Simulation summary

We ran HSE on V2PdNi3 (P4/mmm) and found that its mean density of states in a window of roughly ±0.2 eV centred on E_F is 0.644 states/eV per atom, its shear modulus (VRH average) is 67.53 GPa, its VRH Young's modulus is 183.3 GPa, its elastic stiffness constant C11 is 394.2 GPa, its elastic stiffness constant C12 is 118.5 GPa and its elastic stiffness constant C13 is 148.7 GPa. When Ru7Ni3 (C2/m) is calculated with GGA-PBEsol, the mean density of states in a window of roughly ±0.2 eV centred on E_F is 1.231 states/eV per atom. We ran GGA-PBEsol on NiAl2 (C2/m) (+1.5% biaxial strain in the (100) plane) and found that its mean density of states in a window of roughly ±0.2 eV centred on E_F is 0.414 states/eV per atom, its E_strained − E_unstrained is 4.092 meV/atom and its ⟨σ_∥⟩ (tension positive) is 3.298 GPa. When CoNiAl2 (P4/mmm) is calculated with MS0, the mean density of states in a window of roughly ±0.2 eV centred on E_F is 0.424 states/eV per atom and the mean magnitude of the group velocity on the Fermi surface is 4.670 10⁵ m/s. We ran DFT-LDA on CdZr3Se (Cmcm) and found that its mean density of states in a window of roughly ±0.2 eV centred on E_F is 0.790 states/eV per atom. We ran GGA-PBEsol on TiMo3 (R-3m) (+3% biaxial (11-20) strain at constant perpendicular cell length) and found that its mean density of states in a window of roughly ±0.2 eV centred on E_F is 0.863 states/eV per atom, its mean magnitude of the group velocity on the Fermi surface is 4.960 10⁵ m/s, its E_strained − E_unstrained is 40.11 meV/atom and its ⟨σ_∥⟩ (tension positive) is 13.53 GPa. When FeGe2 (I4/mcm) (+4.5% shear strain between [110] and [001]) is calculated with AM05+SOC, the mean density of states in a window of roughly ±0.2 eV centred on E_F is 0.517 states/eV per atom, the largest local spin magnetic moment μ_spin is 1.176 μB and the maximum absolute local orbital moment is 0.037 μB. Experiment gives unstrained FeGe2 (I4/mcm) an ordered moment of 1.2 μB (for Fe). We ran HISS on UAgCu4 (F-43m) (remark: not the ground state) and found that its mean density of states in a window of roughly ±0.2 eV centred on E_F is 0.727 states/eV per atom, its spin polarization around the Fermi energy is 46.68 % and its largest local spin magnetic moment μ_spin is 1.859 μB. When VSn (P6/mmm) (+1% (10-10) biaxial strain) is calculated with vdW-DF, the mean density of states in a window of roughly ±0.2 eV centred on E_F is 0.854 states/eV per atom. We ran GGA-PBEsol on A15 V3Pt (+2% biaxial (001) strain at constant perpendicular cell length) and found that its mean density of states in a window of roughly ±0.2 eV centred on E_F is 1.491 states/eV per atom, its E_strained − E_unstrained is 17.91 meV/atom and its ⟨σ_∥⟩ (tension positive) is 10.34 GPa. We ran r²SCAN on Hf5Ir (C2/m) and found that its mean density of states in a window of roughly ±0.2 eV centred on E_F is 0.992 states/eV per atom, its shear modulus (VRH average) is 59.29 GPa, its VRH Young's modulus is 152.5 GPa, its ν (Hill average) is 0.286, its longitudinal sound speed in the polycrystalline material is 3.681 km/s and its isotropic aggregate V_S is 2.014 km/s. We ran r2SCAN+SOC on MoRu5Si4 (P4/mmm) (remark: doubtful) and found that its mean density of states in a window of roughly ±0.2 eV centred on E_F is 0.231 states/eV per atom. We ran GGA-PBEsol on an atomically thin sheet of WSnSeS3 (fixed WReSeS3 cell) and found that its mean density of states in a window of roughly ±0.2 eV centred on E_F is 0.434 states/eV per atom. When AsTe (Fm-3m) (uniaxial [001] strain of +1%) is calculated with r2SCAN+D3(BJ), the mean density of states in a window of roughly ±0.2 eV centred on E_F is 0.472 states/eV per atom, the mean magnitude of the group velocity on the Fermi surface is 15.95 10⁵ m/s, the E_strained − E_unstrained is 0.964 meV/atom and the uniaxial stress σ (positive in tension) is 1.356 GPa. We ran GGA-PBEsol on Pb5Ge2Sn3 (Imm2) and found that its mean density of states in a window of roughly ±0.2 eV centred on E_F is 0.213 states/eV per atom. We ran WC on Pd2Ge (P63/mmc) and found that its mean density of states in a window of roughly ±0.2 eV centred on E_F is 0.541 states/eV per atom. When Zn7Cu (Fmmm) (-3% (010) biaxial strain) is calculated with r²SCAN (remark: doubtful: the k-mesh, or the interpolation on it, may be too coarse), the mean density of states in a window of roughly ±0.2 eV centred on E_F is 0.272 states/eV per atom. When Rh5Zn4Al (P4/mmm) is calculated with SCAN+rVV10, the mean density of states in a window of roughly ±0.2 eV centred on E_F is 0.447 states/eV per atom. We ran LDA (VWN) on Al3Cu4 (I4/mmm) (uniaxial [001] strain of +1%) and found that its mean density of states in a window of roughly ±0.2 eV centred on E_F is 0.197 states/eV per atom. We ran GGA-PBEsol on LaIr3Ni2 (P6/mmm) and found that its mean density of states in a window of roughly ±0.2 eV centred on E_F is 0.866 states/eV per atom, its shear modulus (VRH average) is 93.23 GPa, its VRH Young's modulus is 245.3 GPa, its elastic stiffness constant C11 is 338.4 GPa, its elastic stiffness constant C12 is 180.0 GPa and its elastic stiffness constant C13 is 146.4 GPa. When HfPt2 (I4/mmm) is calculated with WC, the mean density of states in a window of roughly ±0.2 eV centred on E_F is 0.572 states/eV per atom and the mean magnitude of the group velocity on the Fermi surface is 4.117 10⁵ m/s. When NpAu2Si2 (I4/mmm) is calculated with HSE, the mean density of states in a window of roughly ±0.2 eV centred on E_F is 0.176 states/eV per atom, the spin polarization around the Fermi energy is 0.55 % and the largest local spin magnetic moment μ_spin is 3.785 μB. We ran optB86b-vdW on HfCoSi (R-3m) (fixed VCoSi cell) and found that its mean density of states in a window of roughly ±0.2 eV centred on E_F is 0.401 states/eV per atom. When Rh3Tl4 (R-3m) is calculated with HSE, the mean density of states in a window of roughly ±0.2 eV centred on E_F is 0.573 states/eV per atom.